Computed values

ScPtAuCu (Pmmm) / DFT-r2SCAN / atomic volume: 16.0 Å³/atom
SrZn3Ga (I4mm) / DFT-HSE06 (remark: doubtful: it includes the strain energy of another functional's geometry) / formation enthalpy: -0.27 eV atom⁻¹
Fe2Pd3Ni3 (Pmmm) / DFT-PBEsol / lattice parameter a: 3.634 Å / b lattice parameter: 3.706 Å / c-axis lattice parameter: 7.339 Å / D_calc: 10.20 g/cm3 / mean nearest-neighbour (NN) spacing: 2.547 Å / shortest Fe nearest-neighbour distance: 2.525 Å
LaSc3Se6 (Imm2) / DFT-r2SCAN / electron band mass: 0.67 m_e
C40 TaSi2 (P6422), -1% uniaxial strain along [11-20] / DFT-r2SCAN / c-axis lattice parameter: 6.565 Å / D_calc: 9.158 g/cm3 / mean nearest-neighbour (NN) spacing: 2.566 Å / shortest Ta nearest-neighbour distance: 2.601 Å / longest center-to-vertex distance in the Ta coordination polyhedron: 2.836 Å / mean transverse strain ε_trans: 0.159 %; vs observed: unstrained TaSi2 (C40, P6222): density 9140 kg/m³; unstrained TaSi2 (P6222): a = 4.77, c = 6.55 Å
Sr2CaHf3O9 (Pm) / r²SCAN+D3(BJ) / electron band mass: 0.71 m_e
C18H12AgS12 (P-1) / optB86b-vdW (remark: doubtful: it includes the strain energy of another functional's geometry) / formation enthalpy: 0.06 eV atom⁻¹
willemite-II Si3N4 (I-43d), +1% equibiaxial strain in (001) / DFT-PBEsol / strain energy per atom: 2.067 meV atom⁻¹ / direction-averaged in-plane stress σ_ip (positive for tension): 3.581 GPa
HfZr2SiC4 (P3m1), at 2.5 GPa / DFT-r2SCAN (remark: doubtful) / direction-averaged hole mass m_h (harmonic mean): 1.158 m_e
ordered SnSe0.8Te0.2 (I4/mmm) / DFT-r2SCAN / formation enthalpy: -0.36 eV atom⁻¹
Mg2SnSiN4 (I-42m) / vdW-DF2 / median of the optical transition energies: 7.181 eV
InB2N3 (P63/m), at 1 GPa / r²SCAN+rVV10 / calculated bandgap energy: 2.30 eV
Sc4In3N7 (I4mm) / DFT-PBEsol / formation enthalpy: -1.10 eV atom⁻¹
KAu2P (I-42d), +0.75% equibiaxial strain in (001) / vdW-DF-C09 / direction-averaged hole mass m_h (harmonic mean): 0.319 m_e
C2H3P (Cmc21), in the C2H3As lattice / DFT (LDA) / direction-averaged hole mass m_h (harmonic mean): 2.154 m_e
N-Nb2O5, -1.2% equibiaxial strain in (001) / r²SCAN+D3(BJ)-ATM / electron band mass: 0.72 m_e; vs observed: unstrained Nb2O5 (phase not stated): electron mass 3 m_e (density-of-states)
Ti3Ir2NiGa2Al (Amm2) / DFT-r2SCAN / lattice parameter a: 3.012 Å / b lattice parameter: 12.35 Å / c-axis lattice parameter: 7.076 Å / D_calc: 9.505 g/cm3 / mean nearest-neighbour (NN) spacing: 2.541 Å
FeCo3Al2 (P4/mmm), +1% [001] uniaxial strain, lateral dimensions fixed / DFT-r2SCAN / net magnetic moment μ: 0.87 μB per atom
NaAc2OsSe6 (Fm-3m) / DFT-r2SCAN / average DOS within approximately ±0.2 eV of the Fermi level: 0.922 states/eV per atom
CoCuAg (I4mm), at 8 GPa / N12 / average DOS within approximately ±0.2 eV of the Fermi level: 0.998 states/eV per atom / avg. Fermi velocity v_F: 2.896 10⁵ m/s / spin polarization P close to the Fermi level: -71.85 % / maximum local spin moment: 1.473 Bohr magnetons
Ru9Al (P-6m2), -1% equibiaxial strain in (11-20) / MS1 / calculated bandgap energy: 0.00 eV
K2N2Cl (C2/m) / PET-OMAD-S (machine-learned potential) / formation enthalpy: -0.90 eV atom⁻¹
BaSrIr2O6 (P3m1) / mBEEF / formation enthalpy: -1.76 eV atom⁻¹
Ba2SrCu3In9 (Fmm2) / DFT-PBEsol / average DOS within approximately ±0.4 eV of the Fermi level: 0.425 states/eV per atom
Ba2SnTe3 (P-3m1) / DFT-r2SCAN (remark: doubtful) / direction-averaged hole mass m_h (harmonic mean): 0.748 m_e
FeMn (Pm-3m) / DFT-r2SCAN / D_calc: 7.813 g/cm3 / mean nearest-neighbour (NN) spacing: 2.482 Å / lattice parameter a: 2.866 Å / shortest Fe–X distance (X any atom): 2.482 Å
Cu2GaAlSe4 (Aem2), +1.2% equibiaxial strain in (001) / LC-ωPBE / calculated smallest direct gap: 5.522 eV
Ti5Ir3Ga2 (P3m1) / OFR2 / average DOS within approximately ±0.2 eV of the Fermi level: 1.037 states/eV per atom
Mg2Hg5STe6 (Cm) / DFT-PBEsol / formation enthalpy: -0.34 eV atom⁻¹
Zr5Zn (P4/mmm) / DFT-r2SCAN / compression modulus: 95 GPa
CaZnO2 (P21/m), at 2 GPa / DFT-r2SCAN / atomic volume: 12.5 Å³/atom
Sn2Mo2S3Se5 (P3m1) / SevenNet-l3i5 (machine-learned potential) (remark: doubtful: it includes the strain energy of another functional's geometry) / formation enthalpy: -0.33 eV atom⁻¹